Computed values

Ga₅P₃Se₃ in #9 by r²SCAN+rVV10 -> volume 22.1 Å³/atom
Mg₂CdS₃ in #9 by r²SCAN+rVV10 -> volume 23.3 Å³/atom
Zn3InGaO6 in R3m by DFT-r2SCAN -> volume 11.8 Å³/atom
ErFe2Al in P63/mmc by DFT-r2SCAN -> volume 16.1 Å³/atom
ErZnAsO in #129 by DFT-HSE06 -> volume 16.9 Å³/atom
Ca₆RuO₈ in #225 by DFT-r2SCAN -> volume 14.0 Å³/atom
TiTa₅C₆ in #12 by DFT-r2SCAN -> volume 11.0 Å³/atom
CoNbO₄ in #109 by r²SCAN+rVV10 -> volume 10.1 Å³/atom [lab value: CoNbO4 (C2/m): volume = 11.76 Å³/atom (diffraction)]